Computed values

Y2CH2 (I-4m2) by HSE06 -> calculated VBM–CBM gap 1.05 eV
rhombohedral SnMgSSe (R3m, rhombohedral) by PBE -> calculated VBM–CBM gap 0.57 eV
tetragonal TiZrO4 (I-4m2, tetragonal) by HSE06 -> calculated VBM–CBM gap 3.61 eV; vs expt.: TiZrO4 (alloy, Pbcn): band gap 3.65 eV (diffuse reflectance at room temperature)
orthorhombic Fe2Mn2N (Cmmm, orthorhombic), -1.5% uniaxial strain along [001] by PBEsol -> calculated VBM–CBM gap 0.00 eV
CdI2-type MgBr2, +0.5% biaxial strain in the (0001) plane by GW (G₀W₀@PBE) -> calculated VBM–CBM gap 6.37 eV; vs expt.: unstrained MgBr2 (P-3m1): band gap 8.2 eV
rhombohedral Hf2SrBaO6 (R3m, rhombohedral) by HSE06 -> calculated VBM–CBM gap 5.23 eV
cubic antiperovskite ZnNi3N, on the lattice of Ni3ZnC by LDA -> calculated VBM–CBM gap 0.00 eV; vs expt.: unstrained ZnNi3N (perovskite, Pm-3m): band gap 0 eV (a metal, no gap)
hexagonal MoW3Se8 (P-6m2, hexagonal) by HSE06@PBE -> calculated VBM–CBM gap 1.34 eV